At the DFT-r2SCAN level, calcite-type gallium orthoborate shows a V/N of 9 Å^3/atom. When it is measured, the volume is 8.53 Å³/atom (100 K, diffraction).
According to DFT-r2SCAN, Mg4GeSi in R-3m has a V/N of 21 Å^3/atom.
According to r²SCANh, Mg3Sn2O7 in Cmc2_1 has a V/N of 11 Å^3/atom.
At the DFT-r2SCAN level, half-Heusler TiNiSb shows a V/N of 17 Å^3/atom. Measurements on it find a volume of 16.92 Å³/atom (diffraction).